DFT results

compound, space group, system, measured, method, remark, result
monoclinic silver plumbite (Ag2PbO2), #15, +3% biaxial strain in the (001) plane, -, vdW-DF-cx, -, me* 0.45 m_0
tetragonal titanium(IV) oxide (TiO2), #137, on the lattice of HfO2, unstrained TiO2 (phase not stated): band gap 3.0 eV (298 K), r2SCAN0, -, calculated bandgap energy 4.30 eV
Mg6AuSb, Amm2, on the lattice of Mg6CuSb, -, DFT-LDA, -, DOS within ~0.2 eV of EF 0.324 states/eV per atom
hexagonal Sc2FeO3S, #187, spins ferromagnetic, -, GGA-PBEsol, -, unit cell dimension a 3.315 Å; unit-cell parameter c 10.49 Å; ρ_calc 3.755 g/cm^3; average distance from each atom to its closest neighbor 2.079 Å
orthorhombic KAlRu2O6, #44, +0.5% biaxial strain in the (001) plane, -, WC, "doubtful: the average over energy may be far from the value at the Fermi level itself, and can even change the other way", DOS within ~0.2 eV of EF 0.611 states/eV per atom
rhombohedral ordered PbGe0.5Si0.5, #160, -, -, MACE-MPA-0 (machine-learned potential), -, B0 41 GPa
rhombohedral ordered Sc0.5In0.5N, #166, -, -, PET-OMat-S (machine-learned potential), -, elastic modulus C44 74.48 GPa
monoclinic Ag3Cu3Sn2, #6, +1.6% uniaxial strain along [001], -, PET-OMat-S (machine-learned potential), -, E(ε) − E(0) 0.624 meV/atom; uniaxial normal stress (compression negative) 0.715 GPa
rhombohedral SbY3O6, #146, -, -, GGA-PBEsol, -, harmonic mean of the directional hole effective masses 2.236 m_0
tetragonal CdSnO2, #99, -, -, PBE+D3(BJ), -, unit cell dimension a 3.950 Å; ρ_calc 6.542 g/cm^3; average distance from each atom to its closest neighbor 2.214 Å
tetragonal CsCuVN2, #115, -, -, r²SCAN, doubtful, largest local magnetic moment (spin contribution) 1.035 μ_B
hexagonal YAgO3, #185, -, -, optB88-vdW, -, calculated bandgap energy 0.00 eV
monoclinic Mn3PtTe4, #12, no spin, -, GGA-PBEsol, -, calculated bandgap energy 0.00 eV
trigonal HgZrNSb, #156, on the lattice of HgTiNSb, -, GGA-PBEsol, -, average Fermi velocity 2.756 10⁵ m/s
trigonal SnWS2Se2, #156, on the lattice of SnGeS2Se2, -, rVV10, -, elastic modulus C33 36.63 GPa; elastic modulus C44 11.65 GPa; polycrystalline Poisson's ratio ν (Hill average) 0.243
CdZnO2, P3m1, "+4.5% biaxial strain in the (0001) plane, other dimensions held", -, GGA-PBE, -, lowest optical phonon frequency at Γ (imaginary shown as negative) 76.35 1/cm
AuCu3Sn4, C2/m, -, -, GGA-PBEsol, -, minimum first-shell distance around Cu 2.493 Å; largest Cu–ligand distance in the first coordination shell 2.770 Å
orthorhombic Mn3PtZn4, #65, spins alternating (100) planes, -, GGA-PBEsol, -, net magnetic moment μ 0.00 μB per atom
rock-salt TiN, Fm-3m, -0.75% biaxial strain in the (001) plane, unstrained TiN (Fm-3m): volume 9.51 Å³/atom (diffraction), DFT-LDA, -, mean atomic volume 9.0 A^3/atom
NbTi2Si2Ge, P2/m, -, -, PET-MAD-S 1.6 (machine-learned potential), -, mean atomic volume 15.5 A^3/atom
ordered PbS0.5Se0.5, -, "nanosheet, +2% biaxial strain in its plane", -, DFT-LDA, -, ionization energy 4.76 eV
rocksalt scandium(III) nitride, #225, -3.6% uniaxial strain along [110], -, AM05, -, DOS within ~0.2 eV of EF 0.035 states/eV per atom; E(ε) − E(0) 19.29 meV/atom; uniaxial normal stress (compression negative) -15.60 GPa
tetragonal perovskite monostrontium ruthenate, #140, +2% uniaxial strain along [001], unstrained SrRuO3 (Pnma): volume 12.08 Å³/atom (diffraction), PET-OMat-S (machine-learned potential), -, mean atomic volume 12.5 A^3/atom
cubic Ni2MgGe, #225, -, -, GGA-PBEsol, without LO-TO splitting, highest Γ-point phonon frequency 331 1/cm
rhombohedral LaNdH6, #166, -, -, r²SCAN, doubtful, DOS within ~0.2 eV of EF 0.141 states/eV per atom; spin polarization ratio near the Fermi energy 87.93 %
tetragonal La2AgGa, #123, at 6 GPa, -, GGA-PBE, "doubtful: the average over energy may be far from the value at the Fermi level itself, and can even change the other way", DOS within ~0.2 eV of EF 0.850 states/eV per atom
cubic TiNbCo4, #216, -, -, TPSS, -, DOS within ~0.2 eV of EF 1.427 states/eV per atom; spin polarization ratio near the Fermi energy -3.77 %; largest local magnetic moment (spin contribution) 0.256 μ_B
hexagonal LaYH6O6, #174, -2.4% biaxial strain in the (0001) plane, -, PET-OMat-S (machine-learned potential), -, E(ε) − E(0) 3.350 meV/atom; average in-plane stress (tensile positive) -2.268 GPa
orthorhombic Nb2MoSi6, #21, "-2.25% biaxial strain in the (001) plane, other dimensions held", -, MACE-MPA-0 (machine-learned potential), -, E(ε) − E(0) 23.60 meV/atom; average in-plane stress (tensile positive) -12.69 GPa
trigonal Ga5AlN6, #156, -1% biaxial strain in the (0001) plane, -, GFN1-xTB (tight binding), -, E(ε) − E(0) 1.744 meV/atom; average in-plane stress (tensile positive) -2.217 GPa
cristobalite-type boron orthophosphate, -, "+1% uniaxial strain along [100], other dimensions held", -, HSE06@PBE, -, calculated bandgap energy 9.51 eV
K2PbSiTe4, C2/m, -, -, GGA-PBE, -, DOS within ~0.2 eV of EF 0.518 states/eV per atom